Simulation summary

We ran PET-MAD-S 1.6 (machine-learned potential) on LaAgAsF (space group P4/nmm, No. 129) and found that its volume per atom is 19.2 A^3/atom. We ran PET-OMat-S (machine-learned potential) on Pb2STe (space group Pmc21) and found that its volume per atom is 38.3 A^3/atom. We ran r2SCAN meta-GGA on Hf2Ga3 (space group Cmcm, No. 63) and found that its volume per atom is 17.7 A^3/atom. Experiment gives Hf2Ga3 (Fdd2) a volume of 17.53 Å³/atom (diffraction). We ran PET-OMat-S (machine-learned potential) on ordered Hf1.5Ti0.5Pt3 (space group Amm2, No. 38) ((001) plane strained biaxially by -1%) and found that its volume per atom is 17.2 A^3/atom.